{"formula": "HfSi8TaTi2", "sg": "#6", "case": "Mg replacing Ti (MgTi) (site 2 of 2), 1 in every 4 substituted", "xc": "r2SCAN", "substitution energy [eV]": 2.5}
{"formula": "niobium(V) oxide", "sg": "#12", "xc": "PBE0@PBE", "calculated band gap [eV]": 5.2, "experiment": "Nb2O5 (orthorhombic T-phase, Pbam): band gap 3.42 eV (powder, UV-vis spectroscopy)"}
{"formula": "Cu2O", "sg": "Pn-3m", "case": "(111) surface, 7.3 Å film", "xc": "HSEsol", "ionization energy [eV]": 5.9, "experiment": "ionisation energy 5.78 eV ((111) face, 90 K, 6 eV laser photoemission)"}
{"formula": "pyrite copper disulfide", "xc": "PBE", "density of states within about 0.4 eV of the Fermi level [states/eV per atom]": 0.487}
{"formula": "hafnium ditelluride", "sg": "#164", "case": "nanosheet, 4 ML", "xc": "PBEsol", "work function [eV]": 4.9}
{"formula": "(001) C3Nb2Ta surface", "sg": "#71", "case": "slab thickness = 14.3 Å", "xc": "vdW-DF-cx", "remark": "doubtful: it includes the strain energy of another functional's geometry", "surface energy [J/m²]": 3.5}
{"formula": "TiAsCl", "sg": "P3m1", "case": "sheet, 1 layer", "xc": "PBE+D3(BJ)", "mean distance to the nearest neighbour [Å]": 2.509, "height between the outermost atoms [Å]": 3.070, "lattice constant a [Å]": 3.468}
{"formula": "(100) BiSn surface", "sg": "#119", "case": "slab thickness = 9.3 Å", "xc": "LDA", "work function [eV]": 4.5}
{"formula": "Bi3SbSeTe5", "case": "neutral Te vacancy (VTe) (site 5 of 5) in a sheet, 20-atom supercell", "xc": "WC", "remark": "doubtful", "electron affinity [eV]": 4.6}
{"formula": "silicon dioxide", "case": "film, in (110) orientation,, about 9 Å thick, with sulfur in place of the outermost oxygen", "xc": "RPBE", "work function [eV]": 3.9}
{"formula": "Mo", "sg": "Im-3m", "case": "(110) surface, 15.7 Å film", "xc": "PBE", "density of states within about 0.2 eV of the Fermi level [states/eV per atom]": 0.798}
{"formula": "Al2Pt3Zn3", "sg": "#6", "case": "neutral Zn vacancy (VZn) (next to 3 Al, 6 Pt and 4 Zn), 32-atom supercell", "xc": "r2SCAN", "mean outward shift of the defect site's first shell of neighbours [Å]": -0.042, "largest shift of a host atom [Å]": 0.130}
{"formula": "InGa3Al2P6", "sg": "Pmm2", "case": "Pb substituting for Al, 1 in 4", "xc": "PW91", "remark": "doubtful: it includes the strain energy of another functional's geometry", "substitution energy [eV]": 2.6}
{"formula": "CdMgO8S2", "sg": "#38", "case": "N replacing O (NO) (site 2 of 4), dopant: N, 12.5%", "xc": "r2SCAN", "lattice constant a [Å]": 6.624, "lattice constant b [Å]": 6.676, "lattice constant c [Å]": 6.336, "mean distance from the doped site to its nearest neighbour [Å]": 1.574, "change in volume per atom [%]": -0.668}
{"formula": "scandium aluminate", "sg": "#148", "xc": "PBE", "calculated band gap [eV]": 4.4}
{"formula": "(110) GeSiW surface", "sg": "#123", "case": "slab thickness = 6.9 Å", "xc": "PBE", "remark": "doubtful", "density of states within about 0.2 eV of the Fermi level [states/eV per atom]": 0.644}
{"formula": "Ta2Se4S", "sg": "Cm", "xc": "vdW-DF-cx", "density of states within about 0.4 eV of the Fermi level [states/eV per atom]": 0.351}
{"formula": "HfSe2Si2Zr", "sg": "#74", "xc": "PBE", "remark": "doubtful: it includes the strain energy of another functional's geometry", "formation energy [eV per atom]": -1.1}
{"formula": "(110) rock-salt titanium mononitride surface", "case": "slab thickness = 4.5 Å", "xc": "PBEsol", "remark": "doubtful: it includes the strain energy of another functional's geometry", "surface energy [J/m²]": 3.1}
{"formula": "(010) Al2As5Ga2In surface", "sg": "#8", "case": "slab thickness = 8.2 Å", "xc": "HSE06@PBE", "calculated band gap [eV]": 1.8}
{"formula": "MnS2", "sg": "P-1", "xc": "PBE+D3(BJ)", "volume [Å³ per atom]": 16, "experiment": "MnS2 (Pa-3): volume 18.76 Å³/atom (diffraction)"}
{"formula": "CuAu-ordered GaInP2", "sg": "#115", "case": "Cd replacing In (CdIn), 1 in every 8 substituted", "xc": "PBE", "remark": "doubtful", "substitution energy [eV]": 0.9}
{"formula": "tetradymite-type Sb2SeTe2", "case": "nanosheet, 3 ML", "xc": "LDA", "electron affinity [eV]": 4.7}
{"formula": "(001) manganese(II) sulfide surface", "sg": "#225", "case": "slab thickness = 14.9 Å", "xc": "PBE", "remark": "not the ground state", "work function [eV]": 4.0}